Computed values

We ran DFT-HSE06 on BaLu2MgO5 (Immm) and found that its computed least direct gap is 4.42 eV and its density is 8.24 g/cm³. When HSSm (P-6m2) is calculated with DFT-HSE06 (remark: 4f levels left out), the computed least direct gap is 3.09 eV. When La3Cu3Bi4 (I-43d) is calculated with DFT-HSE06, the computed least direct gap is 0.60 eV. We ran DFT-HSE06 on Li6LuSb3 (R-3m) and found that its computed least direct gap is 1.49 eV. When defect chalcopyrite CdAl2Se4 (I-4) is calculated with DFT-HSE06, the computed least direct gap is 3.09 eV. Experimentally, it has an optical gap of 2.95 eV (assuming a direct transition, at room temperature, by optical transmittance and reflectance, on a single crystal). We ran DFT-HSE06 on Bi2O4Pb2Te (C2/m) and found that its computed least direct gap is 1.50 eV. When FeO6Y3 (Amm2) is calculated with DFT-HSE06, the computed least direct gap is 4.04 eV. When Cs12Ag6F19 (P1) is calculated with DFT-HSE06, the computed least direct gap is 1.88 eV and the density is 4.80 g/cm³. When RbTlBr3 (P21/c) is calculated with DFT-HSE06, the computed least direct gap is 1.91 eV. We ran HSE06+D3 on RbOH·H2O (P21) and found that its computed least direct gap is 6.11 eV, its density is 2.98 g/cm³ and its energy above competing phases is 13 meV/atom. We ran DFT-HSE06 on hexagonal H3O3Tb (remark: 4f levels left out) and found that its computed least direct gap is 5.58 eV. When BiF6Ir (R-3) is calculated with DFT-r2SCAN, the computed least direct gap is 2.37 eV. We ran PBE+U on Fe4La2O11Sr2 (Amm2) and found that its computed least direct gap is 1.83 eV. When ordered CdTe0.5Se0.5 (R3m) is calculated with DFT-HSE06, the computed least direct gap is 1.06 eV. We ran DFT-HSE06 on α-N3Na and found that its computed least direct gap is 5.87 eV. When AgHgI4K (I-4) is calculated with DFT-HSE06, the computed least direct gap is 2.71 eV. When As2O2Sr2Zn3 (I4/mmm) is calculated with DFT-HSE06, the computed least direct gap is 1.56 eV. We ran DFT-HSE06 on KLi2S4V (I-42m) and found that its computed least direct gap is 2.30 eV. When GeBr (P-3m1) is calculated with DFT-HSE06, the computed least direct gap is 0.89 eV.